DFT results

SrCaTe2 in R-3m; DFT (PBEsol); volume: 33.7 Å³/atom
tetragonal Ti3Zn2Si in P4/mmm, keeping the Ti3Zn2Ga lattice; DFT-LDA; density of states within about 0.2 eV of the Fermi level: 0.959 states/eV per atom
orthorhombic Y2Rh2Sb in Immm; PET-OMat-S (machine-learned potential) (remark: without LO-TO splitting); top optical phonon: 186 cm-1
trigonal LuAl2Si2 in P-3m1, -0.8% biaxial strain parallel to (0001); DFT-LDA; calculated band gap: 0.00 eV
rhombohedral SrAl2B2O7 in R32, keeping the CaAl2B2O7 lattice; SCAN; calculated smallest direct gap: 5.395 eV
ZrSiGe2O8 in Immm, at 5 GPa; r2SCAN meta-GGA; volume: 9.7 Å³/atom
Mo2MnVPt4 in Cmmm, on the lattice of Ta2MnVPt4; r2SCAN meta-GGA (remark: doubtful; without LO-TO splitting); top optical phonon: 255 cm-1
monoclinic Bi2Te2Se in P21/m; r2SCAN meta-GGA; energy of formation: -0.24 eV/atom; vs experiment: Bi2Te2Se (R-3m): formation enthalpy -101.6 kJ/mol (powder, 298 K, EMF of concentration cells)